Simulation summary

Task: estimate the GGA-PBEsol result for trigonal Cd2Zn2Se2TeS in P31m.
Answer: volume per atom 25.5 Å^3/atom

Task: estimate the Stillinger-Weber (force field) result for tetragonal CdHgZn2Te4 in I-4.
Answer: volume per atom 31.0 Å^3/atom

Q: What does PBE+D3(BJ) give for γ-indium(II) selenide in R3m (+0.5% (0001) biaxial strain)?
A: The volume per atom is 29.5 Å^3/atom.

Q: What does PET-OMAD-S+D3(BJ) (machine-learned potential) give for trigonal In3GaSe3S in P3m1 (-2.4% (0001) biaxial strain)?
A: The volume per atom is 24.7 Å^3/atom.

Q: What does PBE+U give for orthorhombic Na4HgCrO5 in Cmcm?
A: The volume per atom is 14.3 Å^3/atom.

Task: estimate the PBE+U result for rhombohedral Ni3In2VO8 in R-3m.
Answer: volume per atom 11.7 Å^3/atom

Q: What does GFN1-xTB (tight binding) give for GaP (gallium monophosphide) (-3% (001) biaxial strain)?
A: The volume per atom is 21.8 Å^3/atom.
In experiments on unstrained GaP (F-43m), the volume is 20.24 Å³/atom (diffraction).

Task: estimate the GGA-PBEsol result for InVCSn in P3m1 (at 1 GPa).
Answer: volume per atom 19.1 Å^3/atom

Q: What does GGA-PBE give for Sr2OCl2 in Cmmm?
A: The volume per atom is 24.7 Å^3/atom.

Q: What does MACE-MPA-0 (machine-learned potential) give for vacancy-ordered double perovskite cesium chlorostannate?
A: The volume per atom is 34.6 Å^3/atom.
When it is measured, the volume is 30.78 Å³/atom (diffraction).

Task: estimate the GFN1-xTB (tight binding) result for GeSi3 in Pm.
Answer: volume per atom 22.5 Å^3/atom

Q: What does GFN1-xTB (tight binding) give for orthorhombic Ga2AlAs3 in Imm2 (+0.75% (001) biaxial strain)?
A: The volume per atom is 23.4 Å^3/atom.

Task: estimate the GGA-PBE result for rhombohedral InGaZnO4 (indium gallium zinc oxide) in R3m.
Answer: volume per atom 12.2 Å^3/atom

Task: estimate the PET-OMat-S (machine-learned potential) result for In2AlP3 in P3m1 (-1% biaxial strain in the (11-20) plane).
Answer: volume per atom 24.1 Å^3/atom

Q: What does PET-OMat-S (machine-learned potential) give for monoclinic In2Si2O7 (indium pyrosilicate) in C2/m?
A: The volume per atom is 12.4 Å^3/atom.
As measured, it has a volume of 11.89 Å³/atom (300 K, diffraction).

Q: What does MACE-MPA-0 (machine-learned potential) give for orthorhombic Cs5Cl3Br2 in Cmmm (under uniaxial strain of +1% in the [010] direction)?
A: The volume per atom is 39.2 Å^3/atom.